First-principles data

Crystal; Space group; System; Theory; Remark; Average volume per atom [Å3/atom]; measured
VWO4; Cmmm; at 5 GPa; LDA; doubtful; 9.9; -
CdS; P6_3mc; at 12 GPa; PBEsol; -; 21.6; CdS (F-43m) at ambient pressure: volume = 24.81 Å³/atom (diffraction)
CrTiC2; R-3m; -; SevenNet-0 (machine-learned potential); -; 9.2; -
Ti4CN3; Pm-3m; uniaxial strain ε = +0.5% along [110]; PBEsol; -; 9.5; -
LiPdSn2; Fm-3m; -; LDA; -; 18.1; -
Si-I; -; -; PBE; -; 20.4; volume = 20.02 Å³/atom (298 K, diffraction)
MgZn4S4Se; R3m; uniaxial strain ε = -0.75% along [1-100]; PET-MAD-S 1.6 (machine-learned potential); -; 20.7; -
alpha-Si3N4; -; -1.5% isotropic strain within the (0001) plane; GFN1-xTB (tight binding); -; 11.2; unstrained Si3N4 (P31c): volume = 10.49 Å³/atom (diffraction)